Computed values

Li2MgNiO4 (P2/c) | r²SCAN | modulus of rigidity: 89 GPa | Young's modulus (Y): 216 GPa
ilmenite MgSnO3 | r²SCAN | modulus of rigidity: 85 GPa | Young's modulus (Y): 216 GPa
ErScZr2Ru4 (P4mm) | r²SCAN | modulus of rigidity: 78 GPa | Young's modulus (Y): 202 GPa
Ti2CN (R-3m) | r²SCAN | modulus of rigidity: 208 GPa | Young's modulus (Y): 501 GPa [experiment: Ti2CN (alloy, Fm-3m): Young's modulus 430 GPa (sound velocity)]
Ti2TaO2N3 (Cmcm) | r²SCAN | modulus of rigidity: 100 GPa | Young's modulus (Y): 260 GPa
MgZr3C (Pm-3m) | r²SCAN | modulus of rigidity: 89 GPa | Young's modulus (Y): 216 GPa
LiNi8O9 (R-3) | r²SCAN | modulus of rigidity: 94 GPa | Young's modulus (Y): 244 GPa
CsIn2SbAs (Pnma) | r2SCAN+rVV10 | modulus of rigidity: 19 GPa | Young's modulus (Y): 49 GPa
TiFeCo4Ge2 (I41/amd) | r²SCAN | modulus of rigidity: 97 GPa | Young's modulus (Y): 251 GPa
Hf3Ti2SiO12 (I41/a) | r²SCAN | modulus of rigidity: 40 GPa | Young's modulus (Y): 112 GPa
Ca2VO3 (P-3m1) | r2SCAN+U | modulus of rigidity: 93 GPa | Young's modulus (Y): 227 GPa
KSbS2 (C2/c) | r²SCAN | modulus of rigidity: 9.3 GPa | Young's modulus (Y): 23.9 GPa
YTc2 (Pnma) | r²SCAN | modulus of rigidity: 27 GPa | Young's modulus (Y): 76 GPa
HfZr2TiO8 (P-1) | r²SCAN | modulus of rigidity: 111 GPa | Young's modulus (Y): 288 GPa
Mg3Sb2 (Ia-3) | r²SCAN | modulus of rigidity: 22 GPa | Young's modulus (Y): 55 GPa [experiment: Mg3Sb2 (P-3m1): shear modulus 15.7 GPa (resonant ultrasound spectroscopy), Young's modulus 41 GPa (approximate value)]
HfGe2N4 (P-3m1) | r²SCAN | modulus of rigidity: 81 GPa | Young's modulus (Y): 190 GPa